crystal	space group	system	experiment	method	remark	theoretical bandgap [eV]
Ti2SeS	#164	2 + 2 superlattice	-	N12	-	0.00
HfZrCu2SnSiP2	#25	1 + 1 superlattice	-	HISS+SOC	-	0.00
VCoSi2	#129	-	-	HISS	-	0.00
Pt3Cu2	R-3m	-	-	HISS	-	0.00
Fe2Pt2NiAuCu2	#115	1 + 1 superlattice	-	WC	-	0.00
TiGeO4	#88	-	-	WC	-	2.65
AlInSe2	#59	2 + 2 superlattice	-	DFT-HSE06	-	0.55
chalcopyrite ZnSnAs2	-	-	band gap = 0.7 eV (polycrystal, thermal gap from Arrhenius slope of high-temperature conductivity)	DFT-r2SCAN	-	0.33
Cu4TiGeS6	#8	-	-	DFT-r2SCAN	-	0.30
MgCo2Zn3Sn2	P3m1	-	-	TM	-	0.00
SnPbO2	#31	2 + 2 superlattice	-	r2SCAN+rVV10	-	1.73
cubic perovskite SrTiO3	-	-	band gap = 3.2 eV (298 K)	DD-r2SCANH	-	3.59
Ni2C	P63/mmc	-	-	PBEsol+DMFT	-	0.00
RuWO4	#65	1 + 1 superlattice	-	WC	-	0.00
SnGeSe4	#82	1 + 1 superlattice	-	GW (G0W0@r2SCAN)	-	2.65
Ti2Al3Pt3	#166	2 + 2 superlattice	-	OFR2	-	0.00
Mn2CoRhZn4	#123	1 + 1 superlattice	-	HSEsol	-	0.00
HgCdSSe	#160	-	-	DFT-HSE06	-	0.61
HfTiCo2B6	#38	1 + 1 superlattice	-	HISS	-	0.00
Pb4Cd2Se3S3	#47	1 + 1 superlattice	-	DFT (LDA)	-	0.28
MgHfNbC	#13	2 + 2 superlattice	-	DFT-PBEsol	-	0.00
Pt2SnGeO2	Pc	2 + 2 superlattice	-	DFT-HSE06	-	1.51
Ti2Al2N	#166	-	-	DFT-PBEsol	-	0.00
VFeNi2	#123	-	-	rMS-RPBEl	doubtful	0.00
InSnBi	#156	-	-	DFT-HSE06	-	0.00
Hf2SiGeO8	#119	1 + 1 superlattice	-	DFT-HSE06	-	6.97
NbAs	#109	-	band gap = 0 eV (a metal, no gap)	DFT-HSE06	-	0.00
AlAg	#187	3 + 3 superlattice	-	DFT-r2SCAN	-	0.00
Ca4Co3Ir3Pb2	#166	2 + 2 superlattice	-	PBEsol+DMFT	-	0.00
Hf4Pd	#139	-	-	OFR2	-	0.00
tetragonal VIr	-	-	-	DFT-HSE06	-	0.00
CoSi2	#140	-	-	DFT (LDA)	-	0.00